First-principles data

We ran WC on rhombohedral RbBrF6 (rubidium hexafluorobromate) (R-3m) (+1.5% equibiaxial strain in (10-10)) and found that its volume is 17.1 Å^3/atom.
When CdS (F-43m) is measured, the highest zone-centre phonon is 246 cm⁻¹ (film, 4.1 nm, 100 K, in situ resonant Raman). We ran GGA-PBEsol on zinc-blende cadmium sulfide (+1.6% axial strain in the [111] direction) (remark: without LO-TO splitting) and found that its maximum zone-center phonon frequency (no LO-TO splitting) is 230 cm-1.